Calculated properties

r2SCAN meta-GGA run on GaBSb₂ (space group R3m), point defect Sb_Ga⁰, 28-atom host supercell finished: mean outward relaxation of the nearest neighbours around the defect = 0.266 Å, largest atomic shift in the host crystal = 0.738 Å
r2SCAN meta-GGA run on In₃Sb₂P (space group I4̄m2) finished: mean atomic volume = 31.9 Å3/atom
HSE06@PBE run on beta-GaS (space group P63/mmc), sheet, 4 layers finished: calculated energy gap = 2.51 eV [lab value: GaS (2H hexagonal, P63/mmc): band gap 2.7 eV (few layers, 5 layers, spectroscopic imaging ellipsometry)]
PBE+D3(BJ) run on Al₂SeS (space group R3m), point defect Alᵢ⁰, 28-atom host supercell finished: net magnetic moment of the simulation cell (spin only) = 1.001 μB, maximum atom-resolved spin moment = 0.020 μB
DFT (PBEsol) run on hcp lithium metal (space group P6₃/mmc), point defect Mg_Li, 1 out of 48 finished: lattice parameter a = 3.073 Å, c lattice constant = 4.988 Å, average nearest-neighbor distance at the 12-coordinate dopant site = 3.061 Å, lattice volume change on a per-atom basis = -0.063 %
DFT (PBEsol) run on calcium chloride (110) surface (space group Fm3̄m), film thickness 9.4 Å finished: E_vac − E_CBM = 1.74 eV
DFT-LDA run on Tl2VCS (space group P-6m2), (11-20) surface, 5.1 Å film finished: WF = 3.99 eV
MACE-MPA-0+D3(BJ) (machine-learned potential) run on δ-GaSe (space group P63mc) finished: E_f = -0.60 eV atom⁻¹ [lab value: GaSe (phase not stated): formation enthalpy -146.4 kJ/mol (298 K)]
DFT (PBE) run on Ge₂SSe₃, ultrathin sheet finished: calculated energy gap = 0.00 eV
DFT (PBEsol) run on ThGe2 (space group Cmcm) finished: E_f = -0.65 eV atom⁻¹
r2SCAN meta-GGA run on CoFe (space group P2₁/m), point defect V_Fe⁰, 32-atom host supercell finished: mean outward relaxation of the nearest neighbours around the defect = -0.052 Å, largest atomic shift in the host crystal = 0.106 Å
PET-OMAD-S (machine-learned potential) run on GaAl₅ (space group C2/m) finished: mean atomic volume = 16.3 Å3/atom
DFT-LDA run on orthorhombic tridymite (silicon dioxide) (space group C222₁), (110)-oriented surface, film thickness 4.4 Å (remark: doubtful: it includes the strain energy of another functional's geometry) finished: γ_surf = 0.64 J/m² [lab value: SiO2 (amorphous): mean surface energy 0.259 J/m² (296 K, surface enthalpy, dried precipitated silica gel, heat of solution calorimetry)]
PET-OMAD-S (machine-learned potential) run on Ge₃Si (space group R3m), point defect Sb_Ge (next to 1 Ge and 3 Si), 1 out of 21 finished: energy of substitution = 0.72 eV
revPBE run on SnSi₂ (space group P3̄m1), point defect As_Si (next to 1 Si and 3 Sn), 1 out of 16 (remark: doubtful) finished: energy of substitution = -0.04 eV
SevenNet-0 (machine-learned potential) run on FeCoB₂ (space group Amm2) finished: min. optical phonon freq. at Γ (imag. as negative) = 182.9 cm⁻¹
DFT (PBE) run on CoRu₃Si₈ (space group Pm3̄m) finished: N(E) within ~0.4 eV of EF = 0.508 states/eV per atom
r2SCAN+rVV10 run on TaMoSSe3 (space group P3m1) finished: N(E) within ~0.4 eV of EF = 0.338 states/eV per atom
DFT (PBE) run on MoReS₄, ultrathin sheet, +1.6% in-plane biaxial strain finished: N(E) within ~0.4 eV of EF = 0.456 states/eV per atom
HSE06 hybrid DFT run on SnPbSTe (space group Cm), (010) surface, 6.6 Å film finished: E_vac − E_CBM = 3.90 eV
DFT-LDA run on GaAlNP (space group Pmm2), point defect Se_P, 1 out of 8 (remark: doubtful: it includes the strain energy of another functional's geometry) finished: energy of substitution = -0.31 eV
vdW-DF-cx run on VSnSe₄ (space group P2/m), ultrathin sheet, 2-layer stack finished: WF = 5.51 eV
DFT (PBE) run on NbC (space group P63/mmc), (11-20) surface, 6.2 Å film (remark: doubtful: it includes the strain energy of another functional's geometry) finished: γ_surf = 2.99 J/m² [lab value: NbC (Fm-3m): mean surface energy 2.35 J/m²]
PET-OMat-S (machine-learned potential) run on orthorhombic perovskite yttrium scandate finished: mean atomic volume = 12.5 Å3/atom